Computed values

stephanite (Ag$_5$SbS$_4$) | PBE+D3 | formation energy: -0.11 eV/atom
sillenite-type Bi$_{12}$TiO$_{20}$ | vdW-DF-cx | C33: 130 GPa | C44: 26.4 GPa | C66: 26.4 GPa; vs experiment: C44 24 GPa (295 K)
Cd4As2Br3 in Pa-3 | DFT (LDA) | volume: 26.6 A^3/atom; vs experiment: volume 27.95 Å³/atom (150 K, diffraction)
marcasite-type RuSb$_2$, geometry optimized with r2SCAN | r2SCAN0 | theoretical band-gap energy: 1.26 eV; vs experiment: band gap 0.29 eV (orthorhombic marcasite-type, single crystal, electrical resistivity)
ilmenite NiTiO$_3$ in R-3 | B3LYP (remark: the highest polar mode's) | TO phonon frequency at Γ: 687 cm⁻¹
CsIO3 in R3m | optB88-vdW | a-axis lattice constant: 6.568 Å | cell length c: 8.097 Å; vs experiment: a = 6.605, c = 8.087 Å (296 K, diffraction)
rock-salt LiBr in Fm-3m | HSEsol | volume: 19.8 A^3/atom; vs experiment: volume 20.81 Å³/atom (diffraction)
Pb$_3$BiV$_3$O$_{12}$ in Cc | DFT-PBE | formation energy: -1.95 eV/atom